- CaSc2O4 (space group Cmcm): r2SCAN meta-GGA largest eigenvalue of κ_lat (r2SCAN, phonon BTE, T = 300 K) 13.78 W m⁻¹ K⁻¹
- CsDyS2 (space group P63/mmc): r2SCAN meta-GGA largest eigenvalue of κ_lat (r2SCAN, phonon BTE, T = 300 K) 4.36 W m⁻¹ K⁻¹
- wurtzite BP: r2SCAN meta-GGA largest eigenvalue of κ_lat (r2SCAN, phonon BTE, T = 300 K) 427.02 W m⁻¹ K⁻¹, r2SCAN isotope effect P = (κ_pure − κ_nat)/κ_nat on the lattice thermal conductivity at 300 K 8.6 %
- monoclinic AlNbO4: r2SCAN meta-GGA largest eigenvalue of κ_lat (r2SCAN, phonon BTE, T = 300 K) 21.16 W m⁻¹ K⁻¹, r2SCAN isotope effect P = (κ_pure − κ_nat)/κ_nat on the lattice thermal conductivity at 300 K 0.06 %
- La2GeCl2 (space group P-3m1): r2SCAN+rVV10 largest eigenvalue of κ_lat (r2SCAN, phonon BTE, T = 300 K) 3.12 W m⁻¹ K⁻¹
- YSc2N3 (space group P-3m1): r2SCAN meta-GGA largest eigenvalue of κ_lat (r2SCAN, phonon BTE, T = 300 K) 16.38 W m⁻¹ K⁻¹
- InGaAl2O6 (space group C2/c): r2SCAN meta-GGA largest eigenvalue of κ_lat (r2SCAN, phonon BTE, T = 300 K) 7.68 W m⁻¹ K⁻¹
- wurtzite-derived BeSiN2, temperature: 300: r2SCAN meta-GGA largest eigenvalue of κ_lat (r2SCAN, phonon BTE, T = 300 K) 147.95 W m⁻¹ K⁻¹, r2SCAN-BTE orientationally averaged lattice thermal conductivity at 300 K in the isotopically pure limit 149.80 W m⁻¹ K⁻¹, four-phonon contribution to the total scattering rate of heat-carrying phonons at 300 K (BTE, r2SCAN) 1.8 %, cutoff MFP giving half of the total lattice thermal conductivity at 300 K by the BTE with the r2SCAN meta-GGA 198.4 nm, κ_lat along the a axis at 300 K from the phonon Boltzmann equation in r2SCAN 145.16 W m⁻¹ K⁻¹, component of the lattice thermal conductivity tensor along b at 300 K (DFT-r2SCAN, BTE) 140.23 W m⁻¹ K⁻¹
- HgCd2Te3 (space group Cc): r2SCAN+rVV10 largest eigenvalue of κ_lat (r2SCAN, phonon BTE, T = 300 K) 0.95 W m⁻¹ K⁻¹
- Cu2Ga2SeS3 (space group C2): r2SCAN meta-GGA largest eigenvalue of κ_lat (r2SCAN, phonon BTE, T = 300 K) 9.80 W m⁻¹ K⁻¹
- half-Heusler ZrCoSb (space group F-43m): r2SCAN meta-GGA largest eigenvalue of κ_lat (r2SCAN, phonon BTE, T = 300 K) 25.85 W m⁻¹ K⁻¹
- MgCdTeSe (space group R3m): r2SCAN+rVV10 largest eigenvalue of κ_lat (r2SCAN, phonon BTE, T = 300 K) 7.02 W m⁻¹ K⁻¹
- K2MgO2 (space group Ibam): r2SCAN meta-GGA largest eigenvalue of κ_lat (r2SCAN, phonon BTE, T = 300 K) 6.08 W m⁻¹ K⁻¹
- Cu2Ga2Se3S (space group C2): r2SCAN+rVV10 largest eigenvalue of κ_lat (r2SCAN, phonon BTE, T = 300 K) 8.11 W m⁻¹ K⁻¹
- sphalerite-type CdSe: r2SCAN+rVV10 largest eigenvalue of κ_lat (r2SCAN, phonon BTE, T = 300 K) 6.96 W m⁻¹ K⁻¹
- NaSb (space group P21/c): r2SCAN meta-GGA largest eigenvalue of κ_lat (r2SCAN, phonon BTE, T = 300 K) 1.05 W m⁻¹ K⁻¹
- TiW2O8 (space group C2/c): r2SCAN meta-GGA largest eigenvalue of κ_lat (r2SCAN, phonon BTE, T = 300 K) 2.69 W m⁻¹ K⁻¹
- Ba2ZnO3 (space group C2/c): r2SCAN meta-GGA largest eigenvalue of κ_lat (r2SCAN, phonon BTE, T = 300 K) 2.17 W m⁻¹ K⁻¹
- CsUNbO6 (space group P21/c): r2SCAN meta-GGA largest eigenvalue of κ_lat (r2SCAN, phonon BTE, T = 300 K) 1.04 W m⁻¹ K⁻¹
- Sr2HfO4 (space group P42/ncm): r2SCAN meta-GGA largest eigenvalue of κ_lat (r2SCAN, phonon BTE, T = 300 K) 2.75 W m⁻¹ K⁻¹
- ZrSe3 (space group P21/m), temperature: 300: r2SCAN+rVV10 largest eigenvalue of κ_lat (r2SCAN, phonon BTE, T = 300 K) 7.88 W m⁻¹ K⁻¹, r2SCAN-BTE orientationally averaged lattice thermal conductivity at 300 K in the isotopically pure limit 4.52 W m⁻¹ K⁻¹, four-phonon contribution to the total scattering rate of heat-carrying phonons at 300 K (BTE, r2SCAN) 13.0 %, cutoff MFP giving half of the total lattice thermal conductivity at 300 K by the BTE with the r2SCAN meta-GGA 34.1 nm, κ_lat along the a axis at 300 K from the phonon Boltzmann equation in r2SCAN 4.51 W m⁻¹ K⁻¹, component of the lattice thermal conductivity tensor along b at 300 K (DFT-r2SCAN, BTE) 7.88 W m⁻¹ K⁻¹ [lab value: thermal conductivity 5.4 W/(m K) (polycrystal, 82% dense, 300 K, PPMS)]
- CuMg2AlSe4 (space group I-4), temperature: 300: r2SCAN+rVV10 largest eigenvalue of κ_lat (r2SCAN, phonon BTE, T = 300 K) 6.60 W m⁻¹ K⁻¹, r2SCAN-BTE orientationally averaged lattice thermal conductivity at 300 K in the isotopically pure limit 6.55 W m⁻¹ K⁻¹, four-phonon contribution to the total scattering rate of heat-carrying phonons at 300 K (BTE, r2SCAN) 18.6 %, cutoff MFP giving half of the total lattice thermal conductivity at 300 K by the BTE with the r2SCAN meta-GGA 117.7 nm, κ_lat along the a axis at 300 K from the phonon Boltzmann equation in r2SCAN 6.60 W m⁻¹ K⁻¹, component of the lattice thermal conductivity tensor along b at 300 K (DFT-r2SCAN, BTE) 6.60 W m⁻¹ K⁻¹
- Ca2SnO4 (space group Pbam): r2SCAN meta-GGA largest eigenvalue of κ_lat (r2SCAN, phonon BTE, T = 300 K) 16.96 W m⁻¹ K⁻¹
- NbI2Cl2 (space group Immm): r2SCAN+rVV10 largest eigenvalue of κ_lat (r2SCAN, phonon BTE, T = 300 K) 4.14 W m⁻¹ K⁻¹